First-principles data

crystal, space group, case, theory, remark, result, lab value
LaBiCu2O4, P-3m1, -, hybrid DFT (HSE06), -, energy of formation -1.66 eV/atom, -
HfTiZr4Si4, P4/m, -, rVV10, doubtful: it includes the strain energy of another functional's geometry, energy of formation -0.77 eV/atom, -
triclinic C6H12N2S4, "P-1, No. 2", under 4 GPa pressure, rVV10, without LO-TO splitting, top optical phonon 3140 cm-1, -
ZrNi3Ge2Si2, Pm, -, hybrid DFT (HSE06), -, elastic Debye temperature 383.1 K, -
tetragonal CuPt4Mn3, "P4/mmm, No. 123", -, DFT-PBEsol, not the ground state, bulk modulus 172 GPa, -
monoclinic C6H9BrN2S2, "C2/c, No. 15", -, PBEsol+D3(BJ), doubtful, hole mass (harmonic mean over directions) 8.004 m_e, -
orthorhombic SnBr2, "Pnma, No. 62", +1.5% strain applied along the [001] axis, DD-r²SCANH, -, calculated smallest direct gap 3.599 eV, "unstrained SnBr2 (Pnma): band gap = 3.5 eV (single crystal, 300 K, optical absorption)"
tetragonal Al3Tl4AgBa2, "P-4m2, No. 115", -, HSEsol, -, calculated band gap 0.00 eV, -
Sn3GeSi2, C2221, -, GFN1-xTB (tight binding), -, shear modulus (Hill average) 20.45 GPa; Young's modulus (Hill average) 54.89 GPa; highest zone-centre vibration of the computed cell 347.0 cm⁻¹; energy relative to the I-4m2 order -11.44 meV/atom; Poisson's ratio (Hill average) 0.342; Vickers hardness (empirical estimate) 3.087 GPa, -
tetragonal MnPtHf, "I4mm, No. 107", -, DFT-PBEsol, -, bulk modulus 164 GPa, -
β-MoGe2, I4/mmm, +1.6% uniaxial strain along [110], DFT (r2SCAN), -, lattice constant a 3.345 Å; lattice constant c 8.167 Å; density 8.769 g/cm³; mean distance to the nearest neighbour 2.658 Å; shortest distance from Mo to its first shell of neighbours 2.691 Å; longest distance from Mo to its first shell of neighbours 2.763 Å, "unstrained MoGe2 (β, I4/mmm): a = 3.313, c = 8.195 Å (X-ray diffraction); unstrained MoGe2 (β, MoSi2 type, I4/mmm): density = 8.91 g/cm³ (calculated from X-ray cell)"
marcasite FeS2, -, "[010] axis strained by +2.4%, remaining dimensions unchanged", DFT-PBEsol, -, "energy relative to the unstrained cell 9.909 meV/atom; uniaxial stress, positive in tension 9.781 GPa", -
monoclinic Sn5Ag2, "C2/m, No. 12", -, DFT-PBEsol, -, calculated band gap 0.00 eV, -
Fe5Pt4Mn, P4/mmm, -, PET-OMat-S (machine-learned potential), -, energy of formation -0.15 eV/atom, -
C18H12N4, P-1, -, HSE06+D3, -, longest distance from H to its first shell of neighbours 1.093 Å, -
VNiGe, P-6m2, -, DFT (r2SCAN), -, volume 12.6 Å³/atom, -
triclinic CuAs2O6, "P-1, No. 2", -1.6% strain applied along the [010] axis, r²SCAN+D3(BJ), -, net moment 0.11 μB/atom, -
15R-SiC, -, -0.8% strain applied along the [1-100] axis, MEAM (force field), -, "energy relative to the unstrained cell 0.747 meV/atom; uniaxial stress, positive in tension -2.864 GPa", -
CoPdAu2Sn4, C2/m, -, DFT-PBEsol, -, energy of formation -0.28 eV/atom, -
orthorhombic Ni4PtCoW6, "Amm2, No. 38", under biaxial strain of -1.5% in the (100) plane, DFT (r2SCAN), -, longest distance from Pt to its first shell of neighbours 2.755 Å; strain normal to the (100) plane 0.883 %, -
monoclinic GaCdCuS3, "Cm, No. 8", "P1 ordered phase, 57% dissimilar pairs", AM05, -, hole mass (harmonic mean over directions) 0.374 m_e, -
SnPt2S3Se3, P3m1, -, r²SCAN+D3(BJ), -, mean electron mass 0.50 m_e, -
monoclinic Rb3K3H4Br2, "C2, No. 5", -, HISS, -, calculated smallest direct gap 5.097 eV; shear modulus (Hill average) 7.04 GPa; Young's modulus (Hill average) 17.86 GPa; Poisson's ratio (Hill average) 0.268; longitudinal speed of sound in a polycrystal 3.008 km/s; transverse speed of sound in a polycrystal 1.694 km/s, -
HfZr6N7, R-3m, at 12 GPa, OFR2, -, calculated band gap 0.00 eV, -
tetragonal CrRb2Cl2Br2, "I4/mmm, No. 139", ferromagnetic configuration, AM05, -, density of states within about 0.4 eV of the Fermi level 0.147 states/eV per atom; spin polarisation near the Fermi level 100 %; largest spin moment on one atom 3.440 μB, -
D019 SnTi3, "P6_3/mmc, No. 194", -, LAK, -, density of states within about 0.2 eV of the Fermi level 0.994 states/eV per atom, -
rhombohedral Ni3Mn2, "R-3m, No. 166", under biaxial strain of -1.2% in the (10-10) plane, SOGGA11, "doubtful: the run may have ended in a false, metastable or unconverged electronic or spin state", net moment 0.00 μB/atom, -
GaAlSTeSe, P1, P1 order with 43% unlike pairs, PET-OMAD-S (machine-learned potential), -, energy relative to the P1 order with 71% unlike pairs 4.659 meV/atom, -
rhombohedral ZnCo2Mn, "R-3m, No. 166", -, MACE-MPA-0 (machine-learned potential), not the ground state, elastic Debye temperature 421.2 K, -
LiRhSi2, P21/m, -, DFT-PBEsol, -, mean distance from the Li site to its 13 nearest neighbours 2.839 Å, -
tetragonal Al5Ti4Pt, "P4/m, No. 83", at the lattice parameters of PtNi4Al5, DFT (LDA), -, calculated band gap 0.00 eV, -
trigonal PbInScCl6, "P312, No. 149", -, SCAN, -, calculated smallest direct gap 3.644 eV, -